Simulation summary

hexagonal AlN (aluminium nitride) (No. 194) by B3LYP => theoretical minimum direct band gap 6.844 eV [expt.: AlN (F-43m): smallest direct gap 5.93 eV (film, spectroscopic ellipsometry)]
GeSb2S4, 2D form by WC (remark: doubtful: the gap is so narrow that the bands may be crossed or inverted) => theoretical band gap 0.07 eV
Ba3MnPtO6 (R-3c) by DFT-r2SCAN => maximum site-projected spin moment 4.490 Bohr magnetons
tetragonal In2CH2 (No. 119) by DFT-PBEsol => electron effective mass 0.25 m_e
triclinic CaCuV4O12 (No. 2) by DFT-PBE => cell length a 5.425 Å, b-axis lattice constant 7.009 Å, cell parameter along the c axis 7.251 Å, crystal density 3.303 g/cm³, average nearest-neighbor distance 1.764 Å, shortest center-to-vertex distance in the O coordination polyhedron 1.634 Å
monoclinic MgSnO3 (magnesium metastannate) (No. 12) by DFT-PBE => electron effective mass 0.28 m_e
cubic Cu6CdCl8 (No. 225) by DFT-PBE => mean atomic volume 18.5 Å^3/atom
cubic Mg2Pb (dimagnesium plumbide) (No. 225) by DFT-HSE06 => theoretical minimum direct band gap 0.705 eV